Computed values

When MgZn3SnO6 in R3m (-0.5% uniaxial strain along [1-100]) is calculated with GGA-PBE, the calculated smallest direct gap is 0.165 eV.
We ran DFT-LDA on Sn3ZnO4 in Cm (remark: doubtful) and found that its directionally averaged hole effective mass (harmonic mean) is 3.756 m0.
We ran SevenNet-l3i5 (machine-learned potential) on trigonal Ba3Zr2SnO9 in P-3m1 (remark: without LO-TO splitting) and found that its maximum zone-center phonon frequency (no LO-TO splitting) is 761 1/cm.
We ran PBE+U on triclinic RbCrF5 in P1 and found that its heat of formation is -2.9 eV per atom.
When hexagonal Gd2Au2GaSb in P-6m2 is calculated with PBE+U, the magnetic moment is 2.4 μ_B/atom.
We ran GGA-PBEsol on a sheet of PtSe2 and found that its E_vac − E_CBM is 4.3 eV.
We ran PET-OMAD-S (machine-learned potential) on hexagonal Ti5Ge3 in P63/mcm (-2% uniaxial strain along [1-100]) and found that its volume is 16 Å³/atom. Experiment gives unstrained Ti5Ge3 (P63/mcm) a volume of 16.06 Å³/atom (diffraction).
When a 2D form of NbSnS4 (+0.75% uniaxial strain in its plane, at right angles to a shortest lattice vector) is calculated with GGA-PBEsol, the mean density of states in a window of roughly ±0.2 eV centred on EF is 0.452 states/eV per atom, the E(ε) − E(0) is 0.420 meV per atom and the uniaxial stress (tension positive) is 0.517 N/m.
We ran GGA-PBEsol on orthorhombic SnSiO4 in Cmmm (+0.5% biaxial strain in the (010) plane) and found that its calculated smallest direct gap is 1.938 eV.
We ran PBE+U on GdNd8Ir6 in R-3 and found that its volume is 26 Å³/atom.
We ran Buckingham (force field) on trigonal titania in P3221 (+0.8% biaxial strain in the (0001) plane) and found that its volume is 21 Å³/atom. When unstrained TiO2 (P42/mnm) is measured, the volume is 10.39 Å³/atom (diffraction).
When tetragonal HfNbO4 in P-4m2 (-1% biaxial strain in the (001) plane) is calculated with GGA-PBE, the volume is 11 Å³/atom.
When RhAuSn2 in P-3m1 is calculated with PET-OMat-S (machine-learned potential), the lowest Γ-point phonon frequency excluding acoustic modes (imaginary reported as negative) is 74.90 1/cm.
We ran GGA-PBE on trigonal GeSi3O8 in P321 (P321 order with 50% unlike pairs) and found that its volume is 17 Å³/atom.
We ran DFT-LDA on trigonal Si2CGe in P3m1 (at 12 GPa) and found that its density ρ is 4.557 g cm⁻³, its average nearest-neighbor distance is 2.048 Å, its min. C–1NN distance is 1.815 Å, its maximum distance from C to its first-shell neighbors is 1.865 Å and its ΔV/V0 is -13.64 %.
When cubic rubidium germanium bromide is calculated with GGA-PBE, the VRH Poisson's ratio is 0.279, the longitudinal sound speed in the polycrystalline material is 3.189 km/s, the polycrystalline transverse sound velocity is 1.764 km/s and the Debye temperature ΘD from the average sound velocity is 179.9 K.
When tetragonal Cd2ZnTe3 in I-4m2 (-3% uniaxial strain along [001]) is calculated with DFT-LDA, the volume is 31 Å³/atom.
When orthorhombic YAl2N3 in Cmc21 (+2% uniaxial strain along [010]) is calculated with GGA-PBEsol, the effective mass of electrons is 0.58 m0.
When hexagonal NbReS4 in P-6m2 is calculated with GGA-PBE (remark: doubtful: it includes the strain energy of another functional's geometry), the heat of formation is -0.7 eV per atom.
When a 2D form of molybdenum ditelluride (-2.4% biaxial strain in its plane) is calculated with GGA-PBE, the E(ε) − E(0) is 14.70 meV per atom and the average in-plane stress (tensile positive) is -2.714 N/m.
We ran r2SCAN+rVV10 on cubic ruthenium metal in Fm-3m and found that its volume is 14 Å³/atom. In experiments on Ru (P63/mmc), the volume is 13.57 Å³/atom (diffraction).
We ran GGA-PBEsol on tetragonal HfZrSi2S8 in I-4m2 and found that its Debye temperature ΘD from the average sound velocity is 405.7 K.
We ran PET-OMat-S (machine-learned potential) on InGa in R-3m and found that its volume is 24 Å³/atom.
When orthorhombic MnFeCo2Ni4 in Pmm2 is calculated with GGA-PBEsol, the lattice parameter a is 3.477 Å, the lattice parameter b is 3.491 Å, the unit-cell edge length c is 6.991 Å, the density ρ is 9.068 g cm⁻³, the average nearest-neighbor distance is 2.451 Å and the min. Ni–1NN distance is 2.436 Å.